DFT results

1. rhombohedral silver bismuth selenide, at 6 GPa: DFT-r2SCAN volume 22.9 Å³ per atom [lab value: AgBiSe2 (R-3m) at ambient pressure: volume = 24.77 Å³/atom (diffraction)]